At the BLYP level, TiRh3 in Pm-3m shows a volume of 14.9 Å³/atom. Measurements on TiRh3 (Pm-3m) find a volume of 13.96 Å³/atom (diffraction).

At the optB86b-vdW level, rock salt MgS shows an elastic constant C33 of 151 GPa, an elastic constant C44 of 55.8 GPa and an elastic constant C66 of 55.8 GPa.

According to mBJ, defect chalcopyrite Ga$_2$ZnS$_4$ in No. 82 (structure relaxed at the r²SCAN level) has a calculated least direct gap of 3.69 eV.

According to r2SCANh, hexagonal Ta$_4$CaO$_{11}$ in No. 182 has a calculated band gap of 4.95 eV. In experiments on it, the band gap is 4.5 eV (optical transmission).

According to vdW-DF3-opt2, hcp Os has a bulk modulus of 416 GPa. As measured, it has a bulk modulus of 418 GPa (hcp).

At the r2SCAN+D3 level, CsSnI3 in Pnma (remark: it relaxed far from the starting structure) shows a volume of 46.1 Å³/atom. Experimentally, it has a volume of 43.59 Å³/atom (300 K, diffraction).

According to r2SCAN+D3, otavite (CdCO$_3$) in No. 167 has an isotropic shear modulus of 36.6 GPa, an isotropic Young's modulus of 98.9 GPa, an isotropic Poisson's ratio of 0.350, an elastic constant C11 of 200 GPa, an elastic constant C12 of 106 GPa and an elastic constant C13 of 85.1 GPa.

According to RPBE, apatite Ca$_5$P$_3$O$_{12}$F has a lattice constant a of 9.679 Å and a lattice constant c of 6.979 Å. Experimentally, Ca5P3O12F (P63/m) has a = 9.397, c = 6.878 Å (diffraction).

According to RPA, calcite-type MgCO$_3$ (structure relaxed at the r²SCAN level) (remark: Reuss's bound; only a stand-in for this quantity) has a bulk modulus of 113 GPa. When it is measured, the bulk modulus is 117 GPa (magnesite, single crystal, high-pressure single-crystal XRD).

At the vdW-DF3-opt2 level, hexagonal AuYGe in No. 186 shows a lattice constant a of 4.440 Å and a lattice constant c of 7.278 Å. As measured, it has a = 4.406, c = 7.301 Å (single crystal, 295 K, single-crystal X-ray diffraction).

According to revPBE+D3, Sr3Cu2Sc2O5S2 in I4/mmm has a calculated least direct gap of 2.07 eV. As measured, it has an optical gap of 3.1 eV (polycrystal, direct, bulk sample).

According to HSE06+D3, trigonal HfCs$_2$F$_6$ in No. 164 (remark: without LO-TO splitting) has a top optical phonon of 587 cm-1.

At the revPBE level, NH$_4$Cl phase III shows a bulk modulus of 17 GPa. Experiment gives NH4Cl (solid, Pm-3m) a bulk modulus of 19.1 GPa (single crystal, 298 K, from single-crystal elastic constants, cubic).

At the HSE06+D3 level, FeErO$_3$ orthoferrite (remark: 4f levels left out) shows a calculated band gap of 3.64 eV. As measured, FeErO3 (Pnma) has a band gap of 2.1 eV (nanostructure).

According to r2SCAN+D4, cubic Pd$_3$Gd in No. 221 has an energy of formation of -0.85 eV/atom. Measurements on it find a formation enthalpy of -319 kJ/mol (powder, direct synthesis calorimetry).

At the MS2 level, tetragonal HfGeO$_4$ in No. 88 shows a lattice constant a of 4.847 Å and a lattice constant c of 10.479 Å. Experiment gives HfGeO4 (I41/a) a = 4.849 Å (scheelite, X-ray diffraction).